First-principles data

GGA-PBE run on orthorhombic SrScSn2Si2 (space group Amm2, no. 38) finished: near-Fermi-level density of states (DOS, window half-width ≈ 0.2 eV) = 0.431 states/eV per atom
DFT-LDA run on orthorhombic AlB3N4 (space group Imm2, no. 44) (remark: doubtful: it includes the strain energy of another functional's geometry) finished: formation enthalpy = -1.14 eV/atom
DFT-LDA run on hexagonal MoSeTe (space group P-6m2, no. 187) finished: directionally averaged hole effective mass (harmonic mean) = 0.771 m0, shear modulus (VRH average) = 41.44 GPa, E_VRH = 99.62 GPa, C11 = 166.3 GPa, C12 = 39.73 GPa
revPBE run on tetragonal ordered InAs0.5P0.5 (space group P-4m2, no. 115) finished: volume = 28.6 A^3/atom
GGA-PBEsol run on Co3Ge2Se2 (space group R-3m), +1.2% uniaxial strain along [0001] finished: length of lattice vector a = 5.126 Å, lattice constant c = 13.23 Å, calculated density = 7.944 g/cm³, average nearest-neighbour interatomic distance = 2.351 Å, minimum first-shell coordination distance d_min of Co = 2.247 Å, longest Co–neighbour distance in the first coordination sphere = 2.247 Å
GGA-PBE run on trigonal HfTi2CN2 (space group P3m1, no. 156), keeping the HfZr2CN2 lattice finished: near-Fermi-level density of states (DOS, window half-width ≈ 0.2 eV) = 0.442 states/eV per atom
GGA-PBEsol run on trigonal InGa5N6 (space group P31m, no. 157) finished: volume = 12.0 A^3/atom
GGA-PBE run on AlN (aluminum nitride), atomically thin sheet, in-plane strain: -0.8%, biaxial finished: E_strain = 4.023 meV/atom, average in-plane stress (tensile positive) = -1.749 N/m
GGA-PBEsol run on rhombohedral CdHgZr2S6 (space group R32, no. 155), -0.8% equibiaxial strain in (0001) (remark: doubtful) finished: directionally averaged hole effective mass (harmonic mean) = 0.621 m0
HSE06@PBE run on rhombohedral Ca2NI (space group R-3m, no. 166), uniaxially strained by -1% along [11-20] finished: calculated energy gap = 3.44 eV
PBE+D3(BJ) run on Sb4S3Te3, sheet, +2% biaxial strain in its plane (remark: doubtful) finished: ionization potential = 6.00 eV
GGA-PBE run on tetragonal InBiGe2P4 (space group I-4, no. 82) finished: formation enthalpy = 0.14 eV/atom
GFN1-xTB (tight binding) run on wurtzite InAs (space group P63mc) finished: shear modulus (VRH average) = 14.91 GPa, E_VRH = 40.91 GPa, ΔE relative to the ZB phase = -3.07 meV/atom, Poisson's ratio from the Hill-averaged bulk and shear moduli = 0.372, Vickers hardness predicted by an empirical model = 2.252 GPa, longitudinal wave velocity of the polycrystalline aggregate = 3.608 km s⁻¹ [measured: InAs (F-43m): shear modulus 28 GPa, Young's modulus 76 GPa (polycrystal), Poisson's ratio 0.3, longitudinal speed of sound 4.35 km/s; InAs (sphalerite, F-43m): Vickers hardness 3.3 GPa]
GGA-PBEsol run on Sc3Al2N5 (space group R-3m) finished: calculated density = 4.278 g/cm³, average nearest-neighbour interatomic distance = 2.146 Å, length of lattice vector a = 3.053 Å, lattice constant c = 37.34 Å, avg. NN distance at the Al site (6 neighbors) = 2.099 Å
GGA-PBE run on rhombohedral Tm2Ni15Ga2 (space group R-3m, no. 166) finished: volume = 12.7 A^3/atom
PBE0@PBE run on trigonal ordered Ge0.25Si0.75O2 (space group P3, no. 143), -0.5% equibiaxial strain in (0001) finished: calculated minimum vertical band gap = 7.576 eV
DFT-LDA run on infinite-layer CaCuO2, +1.2% equibiaxial strain in (001) finished: near-Fermi-level density of states (DOS, window half-width ≈ 0.2 eV) = 0.180 states/eV per atom, ⟨v_F⟩ = 6.550 10⁵ m/s, E_strain = 4.598 meV/atom, mean biaxial stress (tension positive) = 6.018 GPa
PBE+D4 run on tetragonal ordered Hg0.5Zn0.5Te (space group P-4m2, no. 115) finished: lowest zone-center optical phonon frequency (negative if imaginary) = -98.39 1/cm
r2SCAN+D3(BJ) run on ordered AlSe0.5S0.5, atomically thin sheet finished: ionization potential = 6.25 eV
MACE-MPA-0 (machine-learned potential) run on skutterudite EuRu4P12 finished: volume = 15.7 A^3/atom
GGA-PBE run on monoclinic MnNiV2O7 (space group C2, no. 5) (remark: not the ground state) finished: avg. NN distance at the Ni site (6 neighbors) = 2.059 Å
GGA-PBEsol run on hexagonal-diamond Ge (space group P63/mmc), -1.6% biaxial strain in the (10-10) plane finished: volume = 22.4 A^3/atom [measured: unstrained Ge (Fd-3m): volume 22.63 Å³/atom (diffraction)]
GGA-PBEsol run on WSSe, atomically thin sheet (remark: doubtful) finished: EA = 3.29 eV
r2SCAN+D3(BJ) run on rhombohedral InSbSe3 (space group R3m, no. 160), -1.5% equibiaxial strain in (0001) finished: length of lattice vector a = 3.941 Å, lattice constant c = 28.82 Å, calculated density = 6.084 g/cm³, average nearest-neighbour interatomic distance = 2.741 Å, minimum first-shell coordination distance d_min of In = 2.651 Å, longest In–neighbour distance in the first coordination sphere = 2.891 Å [measured: unstrained InSbSe3 (α, orthorhombic): density 6.07 g/cm³]